{"compound": "tetragonal Mg2SSe", "space_group": "No. 141", "method": "evGW0@r²SCAN", "computed direct band gap [eV]": 3.930}
{"compound": "6R-TaS2", "system": "-3% equibiaxial strain in (0001)", "method": "r²SCAN+D3(BJ)", "out-of-plane strain ε⊥ for the (0001) orientation [%]": 1.020}
{"compound": "triclinic C18H10Cl2", "space_group": "No. 2", "system": "pressurized to 6 GPa", "method": "rVV10", "remark": "doubtful: the cell isn't fully relaxed", "V/N [Å3/atom]": 8, "experiment": "C18H10Cl2 (P-1) at ambient pressure: volume 10.80 Å³/atom (293 K, diffraction)"}
{"compound": "hexagonal InFeY3S7", "space_group": "No. 173", "system": "same cell size and shape as La3FeInS7", "method": "PBEsol", "DOS within ~0.4 eV of EF [states/eV per atom]": 0.282, "spin polarisation near the Fermi level [%]": -75.06, "maximum local spin moment [μB]": 3.251}
{"compound": "Hg6TeS3Se2", "system": "2D sheet, both in-plane lattice constants changed by +1.6%", "method": "PBEsol", "remark": "doubtful", "electron affinity (EA) [eV]": 5.0}
{"compound": "Nb2Se3", "space_group": "P21/m", "system": "+1.5% shear strain between [001] and [010]", "method": "PBEsol", "DOS within ~0.2 eV of EF [states/eV per atom]": 0.441, "E(ε) − E(0) [meV per atom]": 0.762, "shear stress component [GPa]": 0.831}
{"compound": "tetragonal AlAu5Mn", "space_group": "No. 123", "method": "HSE12", "V/N [Å3/atom]": 18}
{"compound": "tetragonal TaRuPb2O6", "space_group": "No. 123", "system": "pressurized to 5 GPa", "method": "SevenNet-0 (machine-learned potential)", "V/N [Å3/atom]": 13}
{"compound": "tetragonal Pd4Pt3Fe8Mn", "space_group": "No. 99", "method": "PBEsol", "net spin moment [μ_B/atom]": 1.8}
{"compound": "hexagonal Al6AgCo", "space_group": "No. 187", "method": "EAM (force field)", "V/N [Å3/atom]": 18}
{"compound": "trigonal Cu2Pd3Mg", "space_group": "No. 164", "system": "+4.5% equibiaxial strain in (10-10)", "method": "EAM (force field)", "V/N [Å3/atom]": 16}
{"compound": "Ta3TiW2C3", "space_group": "P3m1", "method": "BEEF-vdW", "V/N [Å3/atom]": 13}
{"compound": "orthorhombic PtCoSi2", "space_group": "No. 26", "method": "TM", "formation energy [eV per atom]": -0.7}
{"compound": "Mg2TiSiN4", "space_group": "Pm", "method": "SevenNet-l3i5 (machine-learned potential)", "E − E(Pmn21 ordering) [meV per atom]": 30.22}
{"compound": "triclinic V2CuO6", "space_group": "No. 2", "system": "+2% uniaxial deformation along [001]", "method": "PBEsol", "V/N [Å3/atom]": 13}
{"compound": "tetragonal Hg8S3Se4Te", "space_group": "No. 123", "method": "MS2", "remark": "doubtful: it includes the strain energy of another functional's geometry", "formation energy [eV per atom]": -0.1}
{"compound": "orthorhombic Li2RbBrCl2", "space_group": "No. 71", "system": "+0.8% uniaxial deformation along [010]", "method": "r²SCAN+rVV10", "V/N [Å3/atom]": 24}
{"compound": "tetragonal CoMn3Y2Ge4", "space_group": "No. 115", "method": "r2SCAN", "V/N [Å3/atom]": 18}
{"compound": "Pb3Ti2SnO9", "space_group": "Cm", "system": "-4.5% uniaxial strain along [001]", "method": "r2SCAN", "hole conductivity effective mass (directional harmonic mean) [m_0]": 0.636, "E(ε) − E(0) [meV per atom]": 20.11, "applied uniaxial stress (σ > 0 for tension) [GPa]": -10.91}
{"compound": "tetragonal AlCo4Ti3", "space_group": "No. 123", "method": "r2SCAN", "formation energy [eV per atom]": -0.5}
{"compound": "hexagonal Sn2InNi3", "space_group": "No. 191", "method": "PBEsol", "bulk modulus B0 [GPa]": 127}
{"compound": "monoclinic C3H3BrN2S3", "space_group": "No. 11", "system": "-1.5% equibiaxial strain in (001)", "method": "HSEsol", "computed direct band gap [eV]": 2.282}
{"compound": "monoclinic NbTiSi4", "space_group": "No. 12", "system": "+1.5% equibiaxial strain in (001)", "method": "MGGAC", "DOS within ~0.4 eV of EF [states/eV per atom]": 0.390}
{"compound": "tetragonal Ni2Fe5Mn", "space_group": "No. 131", "method": "r2SCAN", "mass per unit volume [g/cm³]": 7.906, "nearest-neighbor distance averaged over all atoms [Å]": 2.471, "a [Å]": 5.806, "cell parameter along the c axis [Å]": 5.627}
{"compound": "rhombohedral AlCu3Ni3Ru", "space_group": "No. 160", "method": "PBEsol", "formation energy [eV per atom]": 0.0}
{"compound": "triclinic C6H2B2Cl2Se4", "space_group": "No. 2", "system": "-3% equibiaxial strain in (001)", "method": "LDA", "computed direct band gap [eV]": 2.744}
{"compound": "monoclinic GaAlPSb", "space_group": "No. 6", "method": "PBEsol+D3(BJ)", "remark": "doubtful: it includes the strain energy of another functional's geometry", "formation energy [eV per atom]": -0.2}
{"compound": "orthorhombic GeCoSi", "space_group": "No. 62", "method": "PBEsol", "V/N [Å3/atom]": 13}
{"compound": "rhombohedral MgGeO3", "space_group": "No. 146", "system": "-3.6% equibiaxial strain in (0001)", "method": "LAK", "computed band gap Eg [eV]": 4.2, "experiment": "unstrained MgGeO3 (Pbca): optical gap 5.68 eV (polycrystal, 295 K, diffuse reflectance)"}
{"compound": "SiCl4", "space_group": "I-43m", "system": "at 0.5 GPa", "method": "MN15-L", "computed direct band gap [eV]": 6.267}
{"compound": "tetragonal Al2InVBa2S8", "space_group": "No. 111", "system": "same cell size and shape as Sr2VInAl2S8", "method": "B1WC", "net spin moment [μ_B/atom]": 0.1}
{"compound": "ZnSnSe", "space_group": "P3m1", "method": "PBEsol", "Debye temperature ΘD from the average sound velocity [K]": 234.5}